Computed values

PtSiS (R3) was studied in DFT-r2SCAN, where its average volume per atom equals 16.3 Å³ per atom.

Na3Ga3S4 (sodium gallium sulfide) (C2/m) was studied in a fit to the RPA's screening (on r2SCAN's bands), where its inverse screening length equals 1.16 Å⁻¹.

Within DFT-r2SCAN, HfGeS (P4/nmm) (wavelength: 633, thickness: 10) is found to have a chroma of 1, a fraction of incident solar radiation absorbed by a flat surface of 53 %, a luminous transmittance in daylight (10 nm film) of 31 %, a hyperbolic window width ΔE of 0.57 eV and a difference in reflectivity between polarization directions at a wavelength of 633 nm of 1 points.

SrMgBiSb (strontium magnesium bismuth antimonide) (P4/nmm) was studied in DFT-r2SCAN, where its formation energy per atom equals -0.82 eV per atom.

Ge2SbSeBr2 (P-3m1) was studied in a calculation of effective masses (r2SCAN on HSE06+D3's structure, without spin-orbit coupling) (remark: or more), where its effective hole mass mh* along the direction of largest mass equals 50 m0.

CoMnFe2O6 (cobalt manganese iron oxide) (R3) was studied in r2SCAN+U, where its formation energy per atom equals -1.66 eV per atom.

perovskite BaZrS3 (Pnma) was studied in DFT-HSE06, where its calculated E_gap equals 1.80 eV. In the lab, it shows a band gap of 1.92 eV (single crystal, 295 K, band-to-band photoluminescence).

Within a calculation of effective masses (r2SCAN on HSE06's structure, without spin-orbit coupling), MgZnGe2O6 (R3) is found to have an abs(Ev↑ − Ev↓) of 0.00 eV.

SmAgSe2 (P3m1) was studied in r2SCAN+rVV10 (remark: 4f moments left out), where its magnetization M equals 0.00 μB per atom.

Within r2SCAN with spin-orbit coupling, Ba3SnS4 (barium tin sulfide) (R3m) is found to have a r2SCAN spin splitting at the valence band maximum of 16 meV, a Rashba parameter at the VBM (r2SCAN) of 0.37 eV Å, a uniaxial share of the spin texture around the valence band maximum, calculated with r2SCAN of 50 %, an overall proportion of VBM spin polarization along one axis from r2SCAN of 50 % and a r²SCAN spin-splitting energy ΔE at the CBM of 2 meV.

Within r2SCAN+D4, Sb3AsO2S4 (P1) is found to have a magnetization M of 0.00 μB per atom.

Within PBEsol, quasi-harmonic to first order, Zr5AlSb3 (P63/mcm) is found to have a mean linear CTE (300–1000 K, PBEsol) of 9.4 ×10⁻⁶ K⁻¹, an average linear thermal expansion coefficient at room temperature (PBEsol) of 9.0 ×10⁻⁶ K⁻¹, a GGA-PBEsol mean Grüneisen coefficient at room temperature of 1.70 and a (∂P/∂T)_V at room temperature from PBEsol of 3.24 MPa/K.

RhSeCl (P6_3mc) was studied in r2SCAN+rVV10, averaged at 300 K, where its avg. mh* equals 2.22 m0.

BeV2O6 (beryllium vanadium oxide) (C2) was studied in DD-r2SCANH, where its calculated E_gap equals 6.13 eV.

CaAl2Te4 (calcium aluminum telluride) (I-4) was studied in DFT-r2SCAN, where its average volume per atom equals 34.6 Å³ per atom.

KNaNb2O6 (R3) (start: r²SCAN) was studied in GW (G0W0@r2SCAN), where its calculated E_gap equals 4.07 eV.

CaTiN2 (calcium titanium nitride) (P6_3/mmc) was studied in DFT-HSE06, where its calculated E_gap equals 1.08 eV.

Within DFT-r2SCAN, La3Mg2Be2Si4 (lanthanum magnesium beryllium silicide) (Pmmm) is found to have a r2SCAN resistivity of a square wire of width 8 nm at room temperature of 59.2 μΩ cm.

SrB2S4 (Cc) was studied in DFT-r2SCAN, where its formation energy per atom equals -1.09 eV per atom.

Na3BN2 (P4_2/mnm) was studied in DFT-r2SCAN, where its ρ_calc equals 2.17 g/cm^3, its decomposition energy (negative if stable) equals 26 meV per atom and its cohesion energy equals 3.79 eV per atom. In experiments on Na3BN2 (monoclinic, P21/c), the density is 2.1 g/cm³.

Within DFT-r2SCAN, intermetallic AcMg2 (P6_3/mmc) is found to have a formation energy per atom of -0.13 eV per atom.

Within r2SCAN+rVV10 with independent particles and G0W0's gap, where absorption reaches 1 per μm, Cs2ScInBr6 (cesium scandium indium bromide) (Fm-3m) (gap: G0W0, wavelength: 589, thickness: 500) is found to have an optical absorption edge taken at α = 1 μm⁻¹ of 4.25 eV.

Within DFT-r2SCAN, intermetallic MgHgSn (P4mm) is found to have a magnetization M of 0.00 μB per atom.

Within r2SCAN+rVV10, Tl (Im-3m) is found to have a calculated E_gap of 0.00 eV. When Tl (hexagonal) is measured, the band gap is 0 eV (metallic, no gap).